crystal, symmetry, system, functional, remark, result, measured
Ga2SeS, "R3m, no. 160", "ultrathin sheet, 1 monolayer", MACE-MPA-0+D3(BJ) (machine-learned potential), -, cleavage energy 0.32 J m-2, -
Bi3Sb5, R3m, -, PBE, -, lattice parameter along the a axis 8.926 Å; c lattice constant 11.79 Å, -
GaSbP6, "R3m, no. 160", -, PBEsol, -, bulk modulus B 54 GPa, -
AlB3N4, -, ultrathin sheet, revPBE, doubtful: the cell and its end members may not have kept one structure, ΔE_mix vs. isostructural 2D BN and 2D AlN 258.2 meV per atom, -
TaVN2, P-6m2, -, PBEsol, without LO-TO splitting, highest phonon wavenumber at q = 0 (without LO–TO splitting) 656 1/cm, -
Mn2FeGe, "Ama2, no. 40", -, PBE, -, E_form -0.07 eV per atom, -
KF (potassium fluoride), "Fm-3m, no. 225", -, PBEsol, -, lattice parameter along the a axis 5.306 Å; calculated density 2.583 g/cm^3; average distance from each atom to its closest neighbor 2.653 Å; closest atom–atom distance 2.653 Å, "a = 5.348 Å (cubic NaCl), density 2.48 g/cm³ (NaCl type, 293 K)"
BiTeI (bismuth telluroiodide), "P3m1, no. 156", -, revPBE+D3(BJ), -, E_form -0.52 eV per atom, "formation enthalpy -82.58 kJ/mol (298 K, EMF data of Aliev and Babanly 2008)"
HfSeTe, -, "neutral Te antisite on the Se site (Te_{Se}) in a sheet, supercell size: 48 atoms", PBEsol, -, electron work function 4.81 eV, -
Mo4W2C3Si3, "P321, no. 150", -, PBE, doubtful: it includes the strain energy of another functional's geometry, formation energy referenced to the P-6m2 phases of Mo2CSi and W2CSi -3.849 meV per atom, -
Li2Si, "R-3m, no. 166", -, PBEsol, -, E_form -0.21 eV per atom, -
Si2CGe (100), "Pmn21, no. 31", t_film = 9.9 Å, PBE+D3, doubtful: it includes the strain energy of another functional's geometry, γ_surf 0.68 J m-2, -